Calculated properties

WCl6 (R-3) / revTPSS (remark: it relaxed far from the starting structure) / mean atomic volume: 44.1 A^3/atom; vs lab value: volume = 25.50 Å³/atom (diffraction)
Os2Si3 (Pbcn) / LAK / a: 11.223 Å / unit cell dimension b: 8.964 Å / unit-cell edge length c: 5.608 Å; vs lab value: a = 11.094, b = 8.927, c = 5.551 Å (diffraction, on the paper's own axes)